Formula & Space group & System & Functional & Remark & Result & measured \\
\hline
Ni$_3$Cu$_3$C$_2$ & R32 & - & RPA@r2SCAN & doubtful: it includes the strain energy of another functional's geometry & E$_{form}$ 0.3 eV atom⁻¹ & - \\
SnAu$_3$Cu$_2$ & Cmmm & - & PET-OMAD-S (machine-learned potential) & - & volume 16 Å³ per atom & - \\
CsSrCO3F & P-6m2 & - & hybrid DFT (HSE06) & doubtful & hole effective mass m$_h$* harmonically averaged over directions 2.172 mₑ & - \\
CuAg$_2$NiO$_4$ & P2/m & - & vdW-DF & doubtful: the run may have ended in a false, metastable or unconverged electronic or spin state & net magnetization 0.1 Bohr magnetons per atom & - \\
chalcopyrite AgGaSe2 & I-42d & - & hybrid DFT (HSE06) & - & length of lattice vector a 6.023 angstrom; c 11.06 angstrom; density 5.555 g/cm3; average nearest-neighbor distance ⟨d$_{NN}$⟩ 2.484 angstrom; shortest Ag–neighbor distance in the first coordination shell 2.664 angstrom; longest Ag–neighbour distance in the first coordination sphere 2.664 angstrom & a = 5.97, c = 10.88 Å (powder XRD), density = 5.84 g/cm³ (chalcopyrite, X-ray) \\
USbBi & P4/nmm & biaxially strained by +3.6% in the (001) plane, cell otherwise fixed & HISS & - & net magnetization 0.0 Bohr magnetons per atom & - \\
Cr$_2$HgO$_4$ & I4$_1$/amd & biaxially strained by -3% in the (100) plane, cell otherwise fixed & DFT (PBEsol) & - & calculated band gap 0.2 eV & - \\
C2I4O2Pt2 & C2/c & at 1 GPa & r2SCAN+D3(BJ) & - & longest I–neighbour distance in the first coordination sphere 2.650 angstrom; ΔV/V$_0$ -8.088 % & - \\
Lu$_4$AgLi$_3$Se$_8$ & P$\bar{3}$m1 & - & PET-OMAD-S (machine-learned potential) & - & shear modulus (VRH average) 26.18 GPa; polycrystalline Young's modulus (Hill) 67.22 GPa; elastic stiffness coefficient c$_{11}$ 91.85 GPa; elastic stiffness coefficient c$_{12}$ 37.76 GPa; elastic stiffness coefficient c$_{13}$ 27.96 GPa; elastic stiffness coefficient c$_{33}$ 95.00 GPa & - \\
Bi2Ir2O7 & Fd-3m & +0.75% biaxial strain in the (111) plane & DFT (r2SCAN) & - & near-Fermi-level density of states (DOS, window half-width ≈ 0.4 eV) 0.338 states/eV per atom; strain energy 1.327 meV per atom; mean in-plane stress (negative in compression) 2.506 GPa & - \\
SrCoHgGa2 & P4/mmm & - & rSCAN & doubtful: it includes the strain energy of another functional's geometry & E$_{form}$ -0.3 eV atom⁻¹ & - \\
GeZrF$_6$ & Cmme & - & DFT (r2SCAN) & - & volume 14 Å³ per atom & - \\